Compound  Symmetry  Theory  Volume per atom [Å³ per atom]  expt.
tetragonal Ru2VTa  P4/mmm  LDA  14.1  -
orthorhombic tin monotelluride  Pnma  rev-vdW-DF2  31.9  SnTe (Fm-3m): volume = 31.55 Å³/atom (diffraction)